Within DFT-LDA, Zn substituting for Si in CdI2-type SiS2 (space group P-3m1) (1 in 9) (remark: doubtful: it includes the strain energy of another functional's geometry) is found to have a substitutional energy of 2.1 eV.
A neutral Se vacancy (next to 1 Cd and 3 Hg) in Cd2Hg2SSe3 (space group R3m) (32-atom cell) was studied in HSE06 hybrid DFT, where its calculated maximum gap around the Fermi energy equals 0.787 eV and its calculated occupied-unoccupied gap equals 0.787 eV.
Within DFT (PBEsol), PtNi2Si4 (platinum nickel silicide) (space group R-3m) is found to have an atomic volume of 13 A^3/atom.
Within DFT-LDA, the (001) surface of WAl (space group Fd-3m) (10.9 Å film) is found to have a calculated bandgap energy of 0.0 eV.
Within mBEEF, MgHfPt2Sb2 (space group I-42d) (remark: doubtful: it includes the strain energy of another functional's geometry) is found to have an E_form of -1.0 eV atom⁻¹.
Within r2SCAN meta-GGA, Pb at the In position in Ca2PdIn intermetallic (space group P4/mmm) (1 in 8) (remark: doubtful: the k-mesh, or the interpolation on it, may be too coarse) is found to have a unit-cell parameter a of 3.500 Å, a c of 8.135 Å and an avg. dopant–NN distance (14 neighbors) of 3.524 Å.
Within DFT (PBEsol), the (100) surface of U2Ni2Sn (space group P4/mbm) (6.7 Å film) is found to have a DOS within ~0.2 eV of EF of 2.112 states/eV per atom, a spin polarization around the Fermi energy of 42.77 % and a largest local spin magnetic moment μ_spin of 1.121 μ_B.
Within r²SCAN+rVV10, a neutral Cr vacancy in BrCrSe (space group P3m1) (27-atom cell) (remark: doubtful) is found to have an avg. 1NN radial relaxation around the defect (+ outward, − inward) of 0.047 Å and a max. displacement of host atoms of 0.087 Å.
Within r2SCAN meta-GGA, Ba2CuLiSe6Y2 (space group Pm) is found to have a B0 of 46 GPa.
Y4CoCu3 intermetallic (space group Pmm2) was studied in r2SCAN meta-GGA, where its unit-cell parameter a equals 3.761 Å, its b equals 4.374 Å and its c equals 10.20 Å.
As substituting for Si in Zr3Pd4Ge2Si2 (space group C2/m) (1 in 6) was studied in DFT (PBEsol), where its substitutional energy equals 0.7 eV.
Within DFT-LDA, the (101) facet of RhSn2 intermetallic (space group I4/mcm) (4.2 Å film) is found to have a DOS within ~0.2 eV of EF of 0.671 states/eV per atom.
Mg at the Mo position in scheelite-type BaMoO4 (space group I41/a) (1 in 4) was studied in PBEsol+SOC (remark: doubtful: the result may owe much to the strain of another method's geometry), where its cell spin magnetic moment equals 2 μ_B and its largest local spin magnetic moment μ_spin equals 0.427 μ_B.
Within r²SCAN+D3(BJ)-ATM+SOC, a neutral N interstitial in Zr4BN2 (space group P21/m) (28-atom cell, from the pure elements) (remark: doubtful: it includes the strain energy of another functional's geometry) is found to have an E_form of -2.8 eV.
Within r2SCAN meta-GGA, V3Cr5 (space group Cmmm) is found to have a DOS within ~0.4 eV of EF of 0.757 states/eV per atom.
BaScAuTe3 (barium scandium gold telluride) (space group P21/m) was studied in r²SCAN+SOC (remark: doubtful: the gap is so narrow that the bands may be inverted), where its effective mass of electrons equals 0.46 m_e.
Within HISS, the (0001) facet of Ni3Sn-type Pt3U (7.4 Å film) is found to have a calculated bandgap energy of 0.0 eV. When bulk Pt3U (P63/mmc) is measured, the band gap is 0 eV (a metal, no gap).
The (010) facet of SrAgBiSe3 (strontium silver bismuth selenide) (space group P21/m) (4.2 Å film) was studied in rev-vdW-DF2 (remark: doubtful: it includes the strain energy of another functional's geometry), where its surface energy σ equals 0.5 J m-2.
Within r2SCAN meta-GGA, a neutral Au-on-La antisite in La2Rh3AuGa4 (space group P-4m2) (30-atom cell) is found to have an avg. 1NN radial relaxation around the defect (+ outward, − inward) of -0.021 Å and a max. displacement of host atoms of 0.158 Å.
Te at the Se position in S4Se3SiY8 (space group R-3m) (1 in 6) was studied in r2SCAN meta-GGA, where its substitutional energy equals 1.3 eV.
Within SevenNet-0 (machine-learned potential), VRuO3 (vanadium ruthenium oxide) (space group P-1) is found to have a lowest zone-centre optic mode frequency (negative when imaginary) of 124.5 cm^-1.
Li2TlAlSe4 (lithium thallium aluminum selenide) (space group C2) was studied in HSE06 hybrid DFT, where its calculated bandgap energy equals 2.5 eV.
Within OFR2, a neutral Nb vacancy in YNbN2 (yttrium niobium nitride) (space group Pnma) (32-atom cell, from the pure elements) (remark: doubtful: it includes the strain energy of another functional's geometry) is found to have an E_form of 3.5 eV.
PtSn2Nb2S10 (space group Cm) was studied in HISS (remark: doubtful), where its hole conductivity effective mass (directional harmonic mean) equals 0.680 m_e.